The (11-21) surface of Ta6C2N (P-31m) was studied in r2SCAN meta-GGA, where its specific surface energy equals 2.79 J/m^2.
PbTiO3 (R3m, No. 160) was studied in r2SCAN meta-GGA, where its average volume per atom equals 12.5 Å^3/atom. As measured, PbTiO3 (P4mm) has a volume of 12.67 Å³/atom (158 K, diffraction).
Within GGA-PBEsol, MgOsSi (Pnma, No. 62) is found to have a mass per unit volume of 9.13 g/cm³ and an electronic DOS g(EF) of 0.64 per eV per atom.
Er3Pt2 (C2/m, No. 12) was studied in r2SCAN meta-GGA, where its mass per unit volume equals 12.55 g/cm³, its E_hull (compound itself excluded from the hull) equals 37 meV/atom and its electronic DOS g(EF) equals 0.62 per eV per atom.